Simulation summary

When SSiY2 (I41/amd, tetragonal) is calculated with WC, the electronic density of states near the Fermi level (within about 0.4 eV) is 0.288 states/eV per atom. We ran DFT-PBEsol on Co2MoPt(1 0 0) (I-4m2, tetragonal) (t_film = 3.7 Å) (remark: doubtful: this method may have relaxed the cell to another structure than the given one) and found that its electronic density of states near the Fermi level (within about 0.2 eV) is 1.300 states/eV per atom, its spin polarization ratio near the Fermi energy is -30.15 % and its maximum spin magnetic moment on a single atom is 1.340 μ_B. We ran DFT-r2SCAN on La3SO3 (R-3) and found that its ΔHf is -3.39 eV/atom. When CdInSSb(11-20) (R3m, rhombohedral) (t_film = 8.8 Å) is calculated with DFT-PBEsol, the ionization energy is 5.13 eV. When B2NP(1 1 0) (Pmc21, orthorhombic) (t_film = 7.5 Å) is calculated with DFT-HSE06, the electron affinity (EA) is 3.76 eV. We ran DFT-PBEsol on BiO2SeY (Cmcm, orthorhombic) and found that its polycrystalline longitudinal elastic wave velocity vl is 4.124 km/s, its polycrystalline transverse sound velocity is 2.123 km/s and its elastic Debye temperature θD is 272.2 K. We ran mTASK on FeSi2 (P4/mmm, tetragonal) and found that its electronic density of states near the Fermi level (within about 0.4 eV) is 0.339 states/eV per atom. When AuIn4Pd(1 0 1) (P4/mmm, tetragonal) (t_film = 14.9 Å) is calculated with r2SCAN+D3(BJ)-ATM, the E_surf is 0.93 J/m^2. We ran DFT-r2SCAN on beta-BiCsS2(0 0 1) (t_film = 7.2 Å) and found that its electron affinity (EA) is 2.33 eV. When Al5Co2Ni2Pt(1 1 0) (P4/mmm, tetragonal) (t_film = 4.0 Å) is calculated with vdW-DF2 (remark: doubtful: it includes the strain energy of another functional's geometry), the E_surf is 1.29 J/m^2. We ran HSE06+D3(BJ) on a free-standing 2D crystal of MoNbS3Se (Pm, monoclinic) (1 monolayer) (remark: doubtful) and found that its WF is 6.04 eV. When Yb4Rh7Sb6 (Im-3m) is calculated with MS-B86bl, the electronic density of states near the Fermi level (within about 0.4 eV) is 0.388 states/eV per atom. We ran EV93 on the (100) surface of W3Al8 (C2/m) (4.5 Å film) and found that its WF is 3.78 eV. When bulk AsIn (F-43m) is measured, the band gap is 0.36 eV. We ran DFT-HSE06 on AsIn(0 0 1) (P42/mnm, tetragonal) (t_film = 4.3 Å) and found that its computed smallest direct gap is 2.351 eV. We ran BEEF-vdW on a neutral vacant Ta site in Ge3Si3Ta2W (C2, monoclinic) (simulation box of 27 atoms) and found that its electronic density of states near the Fermi level (within about 0.4 eV) is 0.306 states/eV per atom. When neutral antisite Ca on the Sn sublattice in Ca4PSn (P4/mmm, tetragonal) (simulation box of 24 atoms) is calculated with DFT-HSE06, the electronic density of states near the Fermi level (within about 0.4 eV) is 0.464 states/eV per atom.